| crystal | symmetry | case | functional | remark | result | experiment |
|---|---|---|---|---|---|---|
| tetraboron carbide (B₄C) | No. 8 | - | PBEsol | - | modulus of elasticity in shear (isotropic) 197 GPa; isotropic modulus of elasticity E 466 GPa; isotropic Poisson ratio ν 0.183 | B4C (B4C type, R-3m): Poisson's ratio 0.207; B4C (R-3m): shear modulus 200 GPa (300 K, value depends on density); B4C (rhombohedral, R-3m): Young's modulus 445 GPa (298 K) |
| orthorhombic silicon monophosphide | No. 36 | - | PBE+D3 | - | volume per atom 20 Å³/atom | volume 20.64 Å³/atom (293 K, diffraction) |
| gahnite (zinc aluminate) | - | - | PBEsol | of the electrons alone, at long wavelengths | n 1.87; double refraction 0.000 | refractive index 1.8 (gahnite, at 589 nm, approximate value) |
| gadolinium monoarsenide (GdAs) | No. 225 | - | revPBE | - | formation energy from the elements -1.5 eV atom⁻¹ | formation enthalpy -74.4 kcal/mol (NaCl structure) |
| RbTiO(PO4) | Pna21 | - | HSEsol | - | calculated bandgap energy 4.9 eV | optical gap 3.35 eV (along b, polarized transmission) |
| trimagnesium diborate (Mg₃(BO₃)₂) | No. 58 | - | HSEsol | - | volume per atom 9 Å³/atom | volume 9.29 Å³/atom (diffraction) |
| CuAl2O4 | Fd-3m | - | PBE0 | in its own antiferromagnetic order | magnetic moment per atom 0.0 μB/atom | - |
| RbH₃Se₂O₆ | No. 19 | - | B3LYP | - | formation energy from the elements -1.0 eV atom⁻¹ | - |
| C15 Zn₂Hf | No. 227 | - | rev-vdW-DF2 | - | formation energy from the elements -0.2 eV atom⁻¹ | - |
| manganese zinc arsenide Mn₂ZnAs₂ | No. 164 | at the r2SCAN geometry | G0W0@r2SCAN+U | - | calculated bandgap energy 1.1 eV | - |
| ferroelectric lithium metaniobate | No. 161 | - | HSEsol | - | volume per atom 10 Å³/atom | volume 10.62 Å³/atom (300 K, diffraction) |
| TmIn₃ intermetallic | No. 221 | - | r2SCAN+D4 | - | lattice parameter a 4.557 angstrom | a = 4.455 Å (diffraction) |
| YbAl2 | Fd-3m | - | BEEF-vdW | - | formation energy from the elements -0.4 eV atom⁻¹ | - |
| Th3P4-type La₃Se₄ | - | - | r2SCAN+D3 | - | magnetic moment per atom 0.0 μB/atom | - |
| caesium triborate (CsB₃O₅) | No. 19 | - | HSEsol | - | lattice parameter a 5.847 angstrom; b lattice parameter 8.375 angstrom; c 9.868 angstrom | a = 6.213, b = 8.521, c = 9.17 Å (diffraction, on the paper's own axes) |
| NaCl-type sodium iodide | - | - | BLYP | - | zone-center TO phonon frequency 82.4 cm-1 | zone-centre TO phonon 117 cm⁻¹ (infrared reflectivity oscillator fit) |
| sodium ytterbium sulfide NaYbS₂ | No. 166 | - | B3LYP | - | calculated minimum direct energy gap 1.84 eV | - |
| HoIr intermetallic | No. 221 | - | PBE | 4f moments left out | magnetic moment per atom 0.0 μB/atom | - |
| tricesium arsenide (Cs₃As) | No. 185 | - | rVV10 | - | volume per atom 47 Å³/atom | volume 46.77 Å³/atom (293 K, diffraction) |
| chalcopyrite silver thioaluminate | - | - | rVV10 | - | lattice parameter a 5.776 angstrom; c 10.453 angstrom | a = 5.707, c = 10.28 Å (chalcopyrite, 298 K) |
| cubic caesium lead chloride | No. 221 | - | r2SCAN | - | isotropic modulus of elasticity E 27.5 GPa; single-crystal elastic constant C11 57.5 GPa; single-crystal elastic constant C12 8.3 GPa; single-crystal elastic constant C13 8.3 GPa; single-crystal elastic constant C33 57.5 GPa; single-crystal elastic constant C44 5.4 GPa | C44 5.04 GPa (by ultrasound) |
| 1T-titanium(IV) telluride | - | - | SCAN | - | formation energy from the elements -0.8 eV atom⁻¹ | formation enthalpy -50.9 kcal/mol |
| zircon (ZrSiO₄) | - | - | SCAN | - | lattice parameter a 6.616 angstrom; c 5.982 angstrom | a = 6.604, c = 5.979 Å (zircon, 298 K, X-ray diffraction) |
| szomolnokite (FeSO₄·H₂O) | - | - | rev-vdW-DF2 | - | lattice parameter a 6.976 angstrom; b lattice parameter 7.672 angstrom; c 7.595 angstrom; angle β between lattice vectors a and c 116.15 degrees | a = 7.04, b = 7.576, c = 7.745 Å (single crystal, 113 K, single-crystal XRD, on the paper's own axes) |
| silver palladium oxide Ag₂PdO₂ | No. 71 | - | PBE0 | - | lattice parameter a 3.022 angstrom; b lattice parameter 4.507 angstrom; c 10.243 angstrom | a = 3.008 Å (X-ray powder diffraction, on the paper's own axes) |
| antimony selenide iodide (SbSeI) | No. 62 | - | r2SCAN0 | - | lattice parameter a 9.057 angstrom; b lattice parameter 4.154 angstrom; c 10.705 angstrom | a = 8.698, b = 4.127, c = 10.412 Å (structure determination, on the paper's own axes) |
| magnesium aluminium oxide spinel | - | - | LAK | - | calculated minimum direct energy gap 6.40 eV | - |
| europium(III) tungstate (Eu₂W₃O₁₂) | No. 15 | - | r2SCAN0 | - | lattice parameter a 7.657 angstrom; b lattice parameter 11.385 angstrom; c 11.414 angstrom; angle β between lattice vectors a and c 109.29 degrees | - |
| vacancy-ordered double perovskite rubidium hexabromotellurate(IV) | No. 225 | - | HSE06, corrected for spin-orbit coupling | - | calculated bandgap energy 2.6 eV | optical gap 2.07 eV (powder, UV-visible absorption edge) |
| OsO2 | P42/mnm | - | optB86b-vdW | - | lattice parameter a 4.479 angstrom; c 3.208 angstrom | a = 4.51, c = 3.19 Å (tetragonal) |
| calcium tantalum oxynitride (CaTaO₂N) | No. 26 | - | r2SCAN0 | - | calculated bandgap energy 3.7 eV | CaTaO2N (alloy, Pnma): band gap 2.48 eV (diffuse reflectance) |
| trizinc diarsenide (Zn₃As₂) | No. 137 | - | HSE06 | - | formation energy from the elements -0.2 eV atom⁻¹ | formation enthalpy -136 kJ/mol |